Simulation summary

With DFT-PBE, we obtain for hexagonal lanthanum(III) oxide (space group P-3m1) (+3% biaxial strain parallel to (0001)) (remark: without LO-TO splitting) an ω_max(Γ) of 423 cm^-1. In experiments on unstrained La2O3 (P-3m1), the highest zone-centre phonon is 408 cm⁻¹ (single crystal, Raman spectroscopy). Calculations on Sr2TiPbO6 (space group I4/m) with DFT-PBE (remark: doubtful) yield a hole eff. mass (directional harmonic avg.) of 2.342 mₑ. With EAM (force field), we obtain for Fe7Ni (space group C2/m) an atomic volume of 11 Å³/atom. With DFT-PBEsol, we obtain for PbLa2ZrO6 (space group I-42m) a formation energy from the elements of -2.6 eV per atom. With GLLB-SC, we obtain for ordered Ge1.5Si1.5N4 (space group P-6) (+1.5% biaxial strain parallel to (0001)) a computed minimum direct energy gap of 4.356 eV. With DFT (LDA), we obtain for LuGaO3 (space group R3c) an atomic volume of 11 Å³/atom. With HSE06@PBE, we obtain for rutile GeO2 (space group P42/mnm) (+2% biaxial strain in the (100) plane) a computed electronic band gap of 2.6 eV. Experiment gives unstrained GeO2 (rutile, P42/mnm) a band gap of 4.68 eV. Calculations on Hf3Cr2Ga3 (space group P63/mcm) with DFT-PBE yield an a-axis lattice constant of 7.754 Å and a c-axis lattice parameter of 5.162 Å.